Calculated properties

crystal; space group; case; method; result; experiment
AuGeNbO5; P3; -; r²SCAN; "theoretical density 7.70 g/cm³; energy relative to competing phases 93 meV/atom; cohesive energy per atom 5.36 eV atom⁻¹"; -
Be3WN4; P-43m; -; HSE; calculated Eg 4.46 eV; -
NiBe2; I4/mmm; -; r²SCAN; ΔEf -0.32 eV atom⁻¹; -
MnVSe3F; C2/m; -; r²SCAN+rVV10; "theoretical density 5.28 g/cm³; energy relative to competing phases 42 meV/atom; cohesive energy per atom 4.22 eV atom⁻¹; total DOS at the Fermi energy 0.35 per eV per atom"; -
Sb2TeSe2; R3m; -; diffusion Monte Carlo on cohesion (with LDA's fixed nodes, against r²SCAN+rVV10); diffusion Monte Carlo correction to the cohesive energy -0.12 eV atom⁻¹; -
In2Al; P21/m; -; r²SCAN; "theoretical density 6.14 g/cm³; cohesive energy per atom 2.78 eV atom⁻¹; total DOS at the Fermi energy 0.43 per eV per atom"; -
Rh3WO8; Immm; -; r²SCAN; "shear modulus G 74.6 GPa; Young's modulus 204 GPa"; -
tiemannite (HgSe); -; -; r²SCAN+rVV10; "theoretical density 8.00 g/cm³; energy relative to competing phases 24 meV/atom; cohesive energy per atom 1.95 eV atom⁻¹; total DOS at the Fermi energy 0.01 per eV per atom"; density 8.24 g/cm³ (zincblende, calculated from unit cell), cohesive energy 1.82 eV per atom (298 K)
LiPaUO6; C2/c; -; r²SCAN; "theoretical density 8.55 g/cm³; energy relative to competing phases 11 meV/atom; cohesive energy per atom 6.73 eV atom⁻¹"; -
WMo3N6; Cmcm; -; r²SCAN; atomic volume 10.7 A^3/atom; -
Li3Mn8Ga5; Pm-3m; -; r²SCAN; net magnetization 0.00 Bohr magnetons per atom; -
BaCu2(BO3)2; I-42m; -; r²SCAN+U; "maximum on-site magnetic moment 0.67 Bohr magnetons; net magnetization 0.00 T; energy gain of the FM state over the most stable alternative spin configuration -10 meV per magnetic atom"; -
PaOs3B; P-6m2; (11-20) surface plane; r²SCAN; γ_surf 1.94 J m-2; -
Bi2PoTeSe; R-3m; -; r²SCAN with spin-orbit coupling; signed inversion gap at the r2SCAN level (positive if normal, negative if inverted) -1.19 eV; -
RbLiCl2; P3121; -; PBE0; calculated Eg 7.20 eV; -
TeO2; Pbcn; -; HSE; calculated Eg^dir 4.49 eV; TeO2 (alpha-TeO2 (paratellurite), P41212): smallest direct gap 3.79 eV (powder, diffuse reflectance spectroscopy)
Al2VO4; R-3m; -; r²SCAN; "theoretical density 3.74 g/cm³; energy relative to competing phases 181 meV/atom; cohesive energy per atom 6.16 eV atom⁻¹; total DOS at the Fermi energy 0.18 per eV per atom"; -
Al2(N3)3N; R-3m; -; HSE; calculated Eg^dir 2.94 eV; -
Ni3TiO5; P1; -; r²SCAN+U; atomic volume 9.8 A^3/atom; -
Mn2MoO6; P2/c; -; r²SCAN+U; "maximum on-site magnetic moment 4.12 Bohr magnetons; net magnetization 0.00 T; energy gain of the FM state over the most stable alternative spin configuration -2 meV per magnetic atom"; -
Zr2TiN4; C2/m; -; r²SCAN; "theoretical density 5.66 g/cm³; energy relative to competing phases 3 meV/atom; cohesive energy per atom 6.80 eV atom⁻¹"; -
InAlNbSe5; C2; -; r²SCAN+rVV10; net magnetization 0.00 Bohr magnetons per atom; -
Nb3Fe10Ga7; Immm; double counting: fixed, bands: r2scan, kelvin: 600; r²SCAN+DMFT at 600 K with a fixed double counting, paramagnetic; "PM-state E_gap (DMFT) 0.0 eV; maximum single-axis long-lived local moment of the paramagnetic phase from DMFT 0.61 Bohr magnetons; largest equal-time local moment along one axis in DMFT 1.85 Bohr magnetons"; -
Mn2HfSnO6; R3; -; r²SCAN+U+rVV10; "theoretical density 6.93 g/cm³; energy relative to competing phases 43 meV/atom"; -
Ta4Si; P42/m; -; r²SCAN; ΔEf -0.26 eV atom⁻¹; -
Sn3Ge5; I-42m; -; r²SCAN; "theoretical density 5.49 g/cm³; energy relative to competing phases 36 meV/atom; cohesive energy per atom 3.61 eV atom⁻¹; total DOS at the Fermi energy 0.01 per eV per atom"; -
VCr3Ru4Pt3Be3; Pmm2; (001) surface; r²SCAN; γ_surf 1.94 J m-2; -
Li2NbO3; R-3c; -; r²SCAN; ΔEf -2.44 eV atom⁻¹; -
SnTaO3; C2; -; r²SCAN; "shear modulus G 37 GPa; Young's modulus 95 GPa"; -
Hf3TaSb4; R3; -; r²SCAN; net magnetization 0.00 Bohr magnetons per atom; -
LaMn2P4; I4/mmm; -; r²SCAN; calculated Eg 0.00 eV; -
B2 TiCo; Pm-3m; -; r²SCAN; ΔEf -0.41 eV atom⁻¹; formation enthalpy -82.6 kJ/mol (298 K, direct synthesis calorimetry)